{"formula": "CaYPd4In2", "sg": "No. 187", "case": "Sc dopant on a Ca site, 1 of 4 replaced", "xc": "r²SCAN", "a-axis length [Å]": 4.571, "unit-cell parameter c [Å]": 8.895, "⟨dNN⟩ (dopant site, 8-fold coordination) [Å]": 2.960, "change in cell volume per atom [%]": -1.609}
{"formula": "rock-salt SrO", "sg": "No. 225", "case": "In dopant on a Sr site, 1 of 16 replaced", "xc": "r²SCAN", "a-axis length [Å]": 5.157, "⟨dNN⟩ (dopant site, 6-fold coordination) [Å]": 2.584, "change in cell volume per atom [%]": -0.716}
{"formula": "Pd6Bi5AsSb2", "sg": "No. 1", "case": "closely spaced dopants", "xc": "PBEsol", "a-axis length [Å]": 8.096, "unit-cell edge length b [Å]": 8.018, "unit-cell parameter c [Å]": 11.74, "shortest As–As distance [Å]": 3.206}
{"formula": "Ca4Y3ScTe8", "sg": "No. 166", "case": "Ta dopant on an Y site, 1 of 6 replaced", "xc": "r²SCAN", "a-axis length [Å]": 8.648, "unit-cell parameter c [Å]": 21.91, "⟨dNN⟩ (dopant site, 6-fold coordination) [Å]": 3.009, "change in cell volume per atom [%]": -1.702}
{"formula": "Ga2SeS", "case": "sheet", "xc": "HSE06", "a-axis length [Å]": 3.697, "unit-cell edge length b [Å]": 6.396, "thickness t measured between outermost atomic centres [Å]": 4.840}
{"formula": "Ti2TaRu4Al", "sg": "No. 160", "case": "Sc dopant on a Ta site, 1 of 4 replaced", "xc": "r²SCAN", "a-axis length [Å]": 4.344, "unit-cell parameter c [Å]": 21.30, "⟨dNN⟩ (dopant site, 8-fold coordination) [Å]": 2.703, "change in cell volume per atom [%]": 0.041}
{"formula": "YScIr", "sg": "No. 157", "xc": "r²SCAN", "a-axis length [Å]": 7.131, "unit-cell parameter c [Å]": 4.446}
{"formula": "CrVO4-type AlPO4", "case": "As dopant on a P site, 1 of 8 replaced", "xc": "r²SCAN", "a-axis length [Å]": 5.137, "unit-cell edge length b [Å]": 7.600, "unit-cell parameter c [Å]": 5.999, "⟨dNN⟩ (dopant site, 4-fold coordination) [Å]": 1.674, "change in cell volume per atom [%]": 1.038}
{"formula": "Ti5NbAl2C4", "sg": "No. 164", "case": "Pb dopant on an Al site, Pb doping level: 16.7%", "xc": "r²SCAN", "a-axis length [Å]": 3.101, "unit-cell parameter c [Å]": 18.73, "⟨dNN⟩ (dopant site, 12-fold coordination) [Å]": 3.023, "change in cell volume per atom [%]": 1.107}
{"formula": "ordered Ga0.5Al0.5N", "sg": "No. 160", "xc": "r²SCAN", "a-axis length [Å]": 6.271, "unit-cell parameter c [Å]": 30.73}
{"formula": "BaCuSi2P3", "sg": "No. 11", "case": "Sr dopant on a Ba site, 1 of 6 replaced", "xc": "r²SCAN", "a-axis length [Å]": 4.534, "unit-cell edge length b [Å]": 10.19, "unit-cell parameter c [Å]": 6.934, "⟨dNN⟩ (dopant site, 9-fold coordination) [Å]": 3.358, "change in cell volume per atom [%]": -1.077}
{"formula": "Si4Sn3Ge", "sg": "P-43m", "case": "Ga substituting for Si, 6.25% Ga", "xc": "r²SCAN", "a-axis length [Å]": 5.905, "⟨dNN⟩ (dopant site, 4-fold coordination) [Å]": 2.570, "change in cell volume per atom [%]": 0.320}
{"formula": "ordered Sn0.125Ge0.75Si0.125", "sg": "No. 8", "xc": "r²SCAN", "a-axis length [Å]": 7.051, "unit-cell edge length b [Å]": 4.071, "unit-cell parameter c [Å]": 26.77}
{"formula": "LiInSe2", "sg": "No. 141", "case": "Te dopant on a Se site, 1 of 16 replaced", "xc": "r²SCAN", "a-axis length [Å]": 5.650, "unit-cell parameter c [Å]": 11.24, "⟨dNN⟩ (dopant site, 6-fold coordination) [Å]": 2.929, "change in cell volume per atom [%]": 1.795}
{"formula": "Fe4Co2SnSi", "sg": "P-4m2", "case": "Ge substituting for Sn, 25% Ge", "xc": "r²SCAN", "a-axis length [Å]": 4.046, "unit-cell parameter c [Å]": 5.799, "⟨dNN⟩ (dopant site, 14-fold coordination) [Å]": 2.644, "change in cell volume per atom [%]": -1.831}
{"formula": "RhSn2", "case": "(101) slab, with a thickness of about 11 Å", "xc": "PBEsol", "a-axis length [Å]": 6.402, "unit-cell edge length b [Å]": 8.554, "mean nearest-neighbour distance [Å]": 2.702, "thickness t measured between outermost atomic centres [Å]": 9.139}
{"formula": "Si6C5Ge", "sg": "No. 115", "xc": "r²SCAN", "a-axis length [Å]": 3.165, "unit-cell parameter c [Å]": 13.94}
{"formula": "CrTi2ZrN4", "sg": "No. 123", "xc": "r²SCAN", "a-axis length [Å]": 4.335, "unit-cell parameter c [Å]": 4.338}
{"formula": "BaRh2GaAs", "sg": "No. 107", "case": "Al dopant on a Ga site, 1 of 5 replaced", "xc": "r²SCAN", "a-axis length [Å]": 4.205, "unit-cell parameter c [Å]": 12.09, "⟨dNN⟩ (dopant site, 4-fold coordination) [Å]": 2.414, "change in cell volume per atom [%]": 0.049}
{"formula": "ScSeS", "sg": "C2/m", "xc": "HSE06", "a-axis length [Å]": 14.12, "unit-cell edge length b [Å]": 3.811, "unit-cell parameter c [Å]": 5.152, "mass density [g/cc]": 3.784, "mean nearest-neighbour distance [Å]": 2.506, "β (conventional cell) [degrees]": 99.14}
{"formula": "baddeleyite-type TaNO", "xc": "HSE06", "a-axis length [Å]": 4.968, "unit-cell edge length b [Å]": 5.024, "unit-cell parameter c [Å]": 5.171, "experimental value": "a = 4.967, b = 5.035, c = 5.183 Å (baddeleyite (monoclinic), 300 K, powder XRD, on the paper's own axes)"}
{"formula": "LaFe5Al7", "sg": "No. 5", "case": "Ru dopant on a Fe site (next to 7 Al and 3 Fe), 1 of 10 replaced", "xc": "PBEsol", "a-axis length [Å]": 10.05, "unit-cell edge length b [Å]": 8.697, "unit-cell parameter c [Å]": 5.012, "⟨dNN⟩ (dopant site, 10-fold coordination) [Å]": 2.597, "change in cell volume per atom [%]": 1.263}
{"formula": "Hf2VS4Te2", "sg": "No. 12", "xc": "r2SCAN+D3(BJ)", "a-axis length [Å]": 19.19, "unit-cell edge length b [Å]": 3.534, "unit-cell parameter c [Å]": 6.640, "mass density [g/cc]": 5.863, "mean nearest-neighbour distance [Å]": 2.548, "β (conventional cell) [degrees]": 95.43}
{"formula": "Ti5In3", "sg": "No. 193", "xc": "r²SCAN", "a-axis length [Å]": 8.055, "unit-cell parameter c [Å]": 5.447}